Computed values

compound & space group & system & method & remark & result & lab value \\
\hline
rock-salt indium monoselenide & Fm$\bar{3}$m & - & r2SCAN+D3(BJ)-ATM+SOC & - & density of states within about 0.2 eV of the Fermi energy 0.476 states/eV per atom & - \\
As3 Ga3 Mg1 Mn6 & P$\bar{6}$m2 & +2.4% equibiaxial strain in (0001) & PBE & - & cell parameter a 5.254 angstrom; cell length c 8.218 angstrom; mass density 6.658 g/cc; mean nearest-neighbour distance 2.570 angstrom; d$_{min}$(Mn–first shell) 2.535 angstrom; longest Mn–neighbour distance in the first coordination sphere 2.701 angstrom & - \\
ordered Si$_{0.5}$Sn$_{0.25}$Ge$_{0.25}$ & P31m & -2% equibiaxial strain in (0001) & r2SCAN & - & theoretical electronic band gap 0.32 eV & - \\
cesium silver indium chloride double perovskite & - & - & PBE0@PBE & - & theoretical minimum direct energy gap 3.160 eV & - \\
In1 Sn1 & Pm$\bar{3}$m & - & PBEsol & - & density of states within about 0.2 eV of the Fermi energy 0.511 states/eV per atom; average v$_F$ 13.34 10⁵ m/s; structural energy difference relative to the C222 form -6.74 meV atom⁻¹ & - \\
Re1 Ta2 W3 & Cmm2 & - & optB88-vdW & - & volume per atom 16.5 Å³/atom & - \\
ordered W$_{0.25}$Mo$_{0.75}$Se$_{0.5}$Te$_{1.5}$ & P3m1 & uniaxial [1$\bar{1}$00] strain of -1.5% & rev-vdW-DF2 & - & mean ε$_{trans}$ 0.310 % & - \\
Ga2 Mg1 Sb2 & R$\bar{3}$m & - & PBE & - & formation energy from the elements -0.14 eV atom⁻¹ & - \\
Nb1 S5 Ta1 & Cm & - & PBEsol & - & mass density 4.168 g/cc; mean nearest-neighbour distance 2.271 angstrom; cell parameter a 14.61 angstrom; lattice parameter b 4.723 angstrom; cell length c 5.013 angstrom; lattice angle β of the conventional cell 90.52 ° & - \\
B2 PdCu & Pm-3m & - & WC & doubtful & density of states within about 0.2 eV of the Fermi energy 0.681 states/eV per atom & - \\
Ti$_4$AlN$_3$ MAX phase & - & -2% equibiaxial strain in (0001) & PBEsol & - & E$_{strain}$ 13.41 meV atom⁻¹; average in-plane stress (σ$_{xx}$ + σ$_{yy}$)/2 (tensile > 0) -10.28 GPa & - \\
Ge1 O6 Si2 & C2 & +1.5% equibiaxial strain in (100) & LDA & - & theoretical minimum direct energy gap 4.322 eV & - \\
C2 Hf1 Mo1 V1 & R3m & - & PBE & - & formation energy from the elements -0.49 eV atom⁻¹ & - \\
lithium zinc phosphide & F$\bar{4}$3m & +2% biaxial strain in (001), no Poisson relaxation & PBE & without LO-TO splitting & highest-frequency Γ mode without LO–TO splitting 344 cm⁻¹ & unstrained LiZnP (F-43m): highest zone-centre phonon = 363 cm⁻¹ (Raman scattering) \\
WMo3N4 & P-6m2 & - & PBEsol & - & density of states within about 0.2 eV of the Fermi energy 0.356 states/eV per atom & - \\
Ca4Ni3F14 & P-62m & - & r2SCAN & - & largest single-site spin moment (m$_{max}$) 1.750 μB & - \\